Crystal  Symmetry  Case  Method  Remark  Result  experiment
PtNi3In4  R3  -  PET-OMat-S (machine-learned potential)  -  volume 16.7 Å³ per atom  -
Ba2ZrTiO6 (barium zirconium titanium oxide)  P4/mmm, tetragonal  -  PBE0  -  calculated band gap 4.36 eV  Ba2ZrTiO6 (alloy, Pm-3m): band gap 3.3 eV (diffuse reflectance)
KNaFeF4  I4mm  at 12 GPa  PBE0  -  calculated band gap 4.45 eV  -
K3Na3Cu6As4 (potassium sodium copper arsenide)  Cm, monoclinic  under biaxial strain of -0.75% in the (001) plane  DFT (PBEsol)  doubtful  electron effective mass 0.32 electron masses  -